First-principles data

hexagonal PuAg2 in #191 | r2SCAN | energy of formation -0.16 eV/atom
orthorhombic TiCuAl in #38 | r2SCAN | energy of formation -0.37 eV/atom
C49 ZrSi2(111) surface | PBEsol | work function 4.04 eV; vs observed: ZrSi2 (Cmcm): work function = 3.95 eV
MnVO4 in Imma | r2SCAN | density 4.55 g/cm³ | energy above competing phases 8 meV/atom | cohesive energy 5.55 eV/atom
hexagonal LaRhIn(11-21) surface in #189 | r2SCAN | surface energy 0.96 J/m2
monoclinic BaMn3O6 in #12 | r2SCAN+U | volume 11.7 Å³/atom
tetragonal ZrGeO4(110) surface in #113 | r2SCAN | surface energy 0.91 J/m2
Ra8In8O19 in Cm, (010) surface | r2SCAN | surface energy 1.79 J/m2
Sr3Pt2Ga in Cmcm, neutral Ga vacancy, Ga-rich | r2SCAN | defect formation energy 1.22 eV
cubic EuPd3B in #221 | r2SCAN | elongation of the equilibrium shape 1 | flatness of the equilibrium shape 1 | mean surface energy of the equilibrium shape 0.988 J/m² | formation energy of a 5 nm particle -0.383 eV per atom
Heusler Ru2TiSi | r2SCAN | bulk modulus 266 GPa
Hf2VAl3 in R-3m | r2SCAN | elongation of the equilibrium shape 1.11 | flatness of the equilibrium shape 1 | mean surface energy of the equilibrium shape 2.09 J/m² | formation energy of a 5 nm particle -0.209 eV per atom | sphericity of the equilibrium shape 0.97
pyrochlore Gd2Ti2O7 | r2SCAN+U | density 6.56 g/cm³ | energy above competing phases -16 meV/atom; vs observed: density = 6660 kg/m³
tetragonal Sc3Si(310) surface in #86 | r2SCAN | work function 3.24 eV
Nb5B6 in Cmmm | r2SCAN | shear modulus 214 GPa | Young's modulus 511 GPa
orthorhombic Sb2Se2S in #62 | HSE06 | calculated least direct gap 1.49 eV; vs observed: Sb2Se2S (alloy, Pnma): band gap = 1.25 eV (nanostructure, optical absorption)
monoclinic AgCr(SO4)2 in #12, neutral O vacancy | r2SCAN+rVV10 | change of the net moment by a vacancy 0.00 μB
LiAg15Ga16Se24S8 in P1, (01-1) surface | r2SCAN | surface energy 0.53 J/m2
monoclinic Ag2HgSe2(011) surface in #14 | r2SCAN+rVV10 | surface energy 0.42 J/m2
monoclinic Ti3VMo(12-3) surface in #11 | r2SCAN | work function 3.44 eV
dolomite-type BaTi(BO3)2 | HSE06 | calculated least direct gap 4.23 eV
kyanite (Al2SiO5) | r2SCAN | shear modulus 134 GPa | Young's modulus 327 GPa; vs observed: shear modulus = 96.6 GPa (kyanite, 298 K); Al2SiO5 (sillimanite, Pnma): Young's modulus = 235.9 GPa
cubic Ga7AlSb8 in #216 | the study of doping limits (r2SCAN, against HSE06's band edges) | n-type doping limit below the conduction-band bottom -0.27 eV | p-type doping limit above the valence-band top -0.77 eV
tetragonal NdZnGa3 in #107 | r2SCAN | volume 19.2 Å³/atom
WC-type VN | PBEsol | shear modulus 281 GPa | Young's modulus 670 GPa; vs observed: VN (NaCl type, Fm-3m): shear modulus = 142 GPa; VN (cubic, Fm-3m): Young's modulus = 380 GPa (298 K)
Rb2Zn3S4 in Ibam | QSGW with the vertex | band gap by QSGW with the vertex 4.84 eV | least direct gap by QSGW with the vertex 4.84 eV
Rb2CN2 in C2/m | the study of doping limits (r2SCAN+rVV10, against HSE06's band edges) | n-type doping limit below the conduction-band bottom 0.72 eV | p-type doping limit above the valence-band top 1.17 eV
Ca2MnO4 in I41/acd | r2SCAN+U | density 4.10 g/cm³ | energy above competing phases -14 meV/atom; vs observed: Ca2MnO4 (K2NiF4 type, I4/mmm): density = 4.067 g/cm³ (powder, 298 K, from measured lattice constants, X-ray density)
orthorhombic BaY2O4 in #62, site: Ba | r2SCAN+U, at the ground state's structure | estimated depth of Ce³⁺'s 5d level below the conduction band 0.53 eV
triclinic Y11CrF36 in #1 | HSE06 | calculated band gap 5.54 eV
AuZnAl in F-43m | r2SCAN | density 8.85 g/cm³ | energy above competing phases 36 meV/atom | cohesive energy 3.14 eV/atom | states at Fermi level 0.33 per eV per atom
KTl in P63/mmc | optB86b-vdW | volume 38.0 Å³/atom